orthorhombic NbWGeSi3 [Amm2, no. 38] by PBEsol → cell volume per atom 14.3 Å^3/atom
tetragonal Ba2TiTaO6 [P4/mmm, no. 123], biaxially strained by -1.5% in the (001) plane by PBE → cell volume per atom 13.3 Å^3/atom
orthorhombic CoCuSi2 [Pmc2_1, no. 26], biaxially strained by -1% in the (001) plane by PBEsol → cell volume per atom 12.0 Å^3/atom
A15 Mo3Ga [Pm-3n] by SevenNet-0 (machine-learned potential) → cell volume per atom 15.5 Å^3/atom; vs experimental value: volume = 15.05 Å³/atom (45 K, diffraction)
cubic Cs3LaBr6 [Fm-3m, no. 225] by SevenNet-l3i5 (machine-learned potential) → cell volume per atom 51.4 Å^3/atom
Li2O [Fm-3m] by PBE → cell volume per atom 8.6 Å^3/atom; vs experimental value: volume = 8.18 Å³/atom (diffraction)
orthorhombic CsSi (cesium monosilicide) [Cmcm, no. 63] by SevenNet-0 (machine-learned potential) → cell volume per atom 37.7 Å^3/atom; vs experimental value: CsSi (P-43n): volume = 38.53 Å³/atom (293 K, diffraction)
trigonal TiSiC2 [P3m1, no. 156] by LDA → cell volume per atom 11.2 Å^3/atom